First-principles data

## BiAsO<sub>4</sub> [I-4]
DFT-PBEsol results
lattice constant a: 5.851 Å
lattice constant c: 8.270 Å
density: 4.082 g/cm³
mean distance to the nearest neighbour: 1.800 Å
shortest distance from As to its first shell of neighbours: 1.717 Å
longest distance from As to its first shell of neighbours: 1.717 Å
observed: BiAsO4 (phase not stated): density 7.14 g/cm³

## Ge<sub>5</sub>Si<sub>2</sub>C [P3m1], +1.5% strain applied along the [11-20] axis
DFT-PBEsol results
lattice constant a: 3.783 Å
lattice constant c: 12.51 Å
density: 4.575 g/cm³
mean distance to the nearest neighbour: 2.259 Å
shortest distance from C to its first shell of neighbours: 2.014 Å
longest distance from C to its first shell of neighbours: 2.278 Å

## Zr<sub>2</sub>TaNb<sub>2</sub>N<sub>5</sub> [R3m], (0001) plane strained biaxially by -0.75%
DFT-PBEsol results
lattice constant a: 3.126 Å
lattice constant c: 38.65 Å
density: 9.430 g/cm³
mean distance to the nearest neighbour: 2.201 Å
shortest distance from Nb to its first shell of neighbours: 2.192 Å
longest distance from Nb to its first shell of neighbours: 2.222 Å

## Nb<sub>2</sub>Mo<sub>3</sub>Co<sub>3</sub> [Amm2]
DFT-PBE results
lattice constant a: 4.386 Å
lattice constant b: 5.205 Å
lattice constant c: 10.16 Å
density: 9.310 g/cm³
mean distance to the nearest neighbour: 2.582 Å

## MgMnGe [P4/nmm]
DFT-PBE results
lattice constant a: 3.883 Å
lattice constant c: 6.511 Å
density: 5.137 g/cm³
mean distance to the nearest neighbour: 2.592 Å
shortest distance from Mn to its first shell of neighbours: 2.488 Å
longest distance from Mn to its first shell of neighbours: 2.902 Å
observed: a = 3.949 Å (powder, neutron diffraction at low temperature)

## Tl<sub>6</sub>NI<sub>3</sub> [Fm-3m]
DFT-PBEsol results
lattice constant a: 11.62 Å
density: 6.866 g/cm³
mean distance to the nearest neighbour: 2.919 Å

## GeSb<sub>2</sub>Se<sub>4</sub>, free-standing 2D crystal
rev-vdW-DF2 results
lattice constant a: 3.988 Å
mean distance to the nearest neighbour: 2.784 Å
height between the outermost atoms: 10.53 Å
shortest distance from Sb to its first shell of neighbours: 2.796 Å
longest distance from Sb to its first shell of neighbours: 2.999 Å

## InGaSSe [P-6m2], (0001) plane strained biaxially by -0.75%
PBE+D3(BJ) results
lattice constant a: 3.780 Å
lattice constant c: 16.19 Å
density: 4.900 g/cm³
mean distance to the nearest neighbour: 2.502 Å
shortest distance from In to its first shell of neighbours: 2.606 Å
longest distance from In to its first shell of neighbours: 2.777 Å